Computed values

| crystal | symmetry | case | measured | theory | remark | result |
|---|---|---|---|---|---|---|
| SnPbSi4Ge6 | C222 | - | - | GGA-PBEsol | - | ρ 5.057 g/cm3; average nearest-neighbor distance 2.463 Å; a-axis length 5.743 Å; cell parameter along the b axis 17.40 Å; c-axis lattice parameter 5.744 Å; mean interatomic distance between tin and its 4 nearest neighbouring atoms 2.598 Å |
| rhombohedral ordered Sn0.2Ge0.2Si0.6 | R3m | Sn-site Sb (SbSn) (site 2 of 2), substituted fraction x = 1/6 | - | PET-MAD-S 1.6 (machine-learned potential) | - | energy of substitution 0.2 eV |
| wurtzite InSb | P63mc | (11-20) surface, 11.4 Å film | bulk InSb (zinc blende, F-43m): band gap = 0.23 eV (literature experimental data extrapolated to 0 K) | WC | - | calculated energy gap 0.9 eV |
| ordered FeS0.5Se0.5 | - | two-dimensional structure | - | GGA-PBE | doubtful | work function 4.8 eV |
| TaMoSe4 | Cm | sheet, 2 layers | - | DFT-LDA | - | DOS within ~0.2 eV of E_F 0.603 states/eV per atom |
| hexagonal Y2In(11-20) slab | P63/mmc | film thickness 10.6 Å | - | PW91 | - | DOS within ~0.2 eV of E_F 1.155 states/eV per atom |
| In2SbAs | P-4m2 | Al substituting for In, 1 in 16 | - | PW91 | doubtful: it includes the strain energy of another functional's geometry | energy of substitution -0.3 eV |
| rhombohedral TiNiSi4(11-20) slab | R-3m | film thickness 5.5 Å | - | GGA-PBEsol | - | DOS within ~0.2 eV of E_F 0.586 states/eV per atom |
| bcc Fe(110) slab | Im-3m | film thickness 9.9 Å | - | GGA-PBEsol | - | net magnetic moment μ 2.3 μ_B/atom |
| PbGeS3 | - | neutral Pb-site vacancy (VPb) in a sheet, 20-site supercell | - | GGA-PBEsol | doubtful | electron affinity 5.3 eV |
| trigonal GaScO3 | P3m1 | two-dimensional structure, layer number N = 1 | - | DFT-LDA | doubtful | electron affinity 5.0 eV |
| LaRu2Si2 | I4/mmm | (101) surface, 3.9 Å film | - | GGA-PBE | - | work function 4.5 eV |
| LaNiSi | I41md | (110) surface, 5.8 Å film | - | DFT-LDA | - | work function 3.5 eV |
| GeSi2N4 | I-42d | neutral N vacancy, 28-atom cell | - | HSE06 hybrid DFT | - | calculated widest DOS gap near the Fermi level E_F 1.389 eV; calculated electronic gap between occupied and empty levels 0.827 eV; total spin moment m_s of the cell 1 μ_B; largest atomic spin magnetic moment 0.101 μ_B |
| monoclinic ordered Ga1.5Al0.5NP | Cm | neutral Al-site vacancy (VAl), 32-atom supercell, referenced to the pure elements | - | r2SCAN meta-GGA | - | formation energy E_f 4.3 eV |
| tetragonal LaCo2B2(100) slab | I4/mmm | film thickness 7.1 Å | - | GGA-PBE | doubtful: it includes the strain energy of another functional's geometry | surface energy 2.2 J/m² |
| hexagonal TiCu(11-20) slab | P-6m2 | film thickness 8.1 Å | - | GGA-PBE | - | DOS within ~0.2 eV of E_F 1.228 states/eV per atom |
| rhombohedral ordered GaAs0.4Sb0.6 | R3m | - | - | GGA-PBEsol | - | atomic volume 26 Å³/atom |
| LaCoTe | F-43m | - | - | GGA-PBE | - | atomic volume 23 Å³/atom |
| orthorhombic CsI3 | Pnma | - | band gap = 1.79 eV (single crystal) | HSE06 hybrid DFT | - | calculated E_g^dir 2.754 eV |
| Ga2AlP3 | - | film, in (010) orientation,, ≈12-Å-thick layer, film plane {110} in the underlying cubic frame, outermost P exchanged for As | - | GGA-PBE | - | electron affinity 4.2 eV |
| hausmannite (Mn3O4) | - | Mn-site Zn (ZnMn) (site 1 of 2), 16.7% Zn doping | - | r2SCAN meta-GGA | not the ground state | calculated widest DOS gap near the Fermi level E_F 0.586 eV; calculated electronic gap between occupied and empty levels 0.586 eV |
| tetragonal BaNiS2(100) slab | P4/nmm | film thickness 6.6 Å | - | GGA-PBEsol | - | work function 4.0 eV |
| monoclinic ordered In0.5Al0.25Ga0.25P(010) slab | Cm | film thickness 10.1 Å | - | r2SCAN meta-GGA | - | valence band maximum below the vacuum level 5.6 eV |
| K3BiS4 | Cmc21 | - | - | PBE+D3 | doubtful | E_form -0.9 eV/atom |
| rhombohedral ScAgS2(11-20) slab | R3m | film thickness 7.4 Å | - | RPBE | - | electron affinity 3.8 eV |
| L12 Ni3Pd(111) slab | - | film thickness 6.3 Å | - | WC | - | work function 5.1 eV |
| InGa2Al3As6 | Cm | - | - | PET-OMat-S (machine-learned potential) | - | atomic volume 25 Å³/atom |
| β-Sn3N4(0001) slab | - | film thickness 6.9 Å | Sn3N4 (Fd-3m): ionisation energy = 5.9 eV (film) | HSEsol | - | valence band maximum below the vacuum level 6.6 eV |
| triclinic SiO2 | P1 | neutral Si-site vacancy (VSi) (site 3 of 4), Si-rich limit, 24-atom supercell | - | MACE-MPA-0 (machine-learned potential) | - | formation energy E_f 14.2 eV |
| rhombohedral ordered In0.2Ga0.4Al0.4As | R3m | - | - | GGA-PBEsol | doubtful: it includes the strain energy of another functional's geometry | E_form -0.3 eV/atom |
| rhombohedral Bi(11-20) slab | - | film thickness 13.8 Å | bulk Bi (R-3m): smallest direct gap = 0.01 eV (0 K, L-point gap of a semimetal, indirect band overlap) | RPBE | - | calculated energy gap 0.0 eV |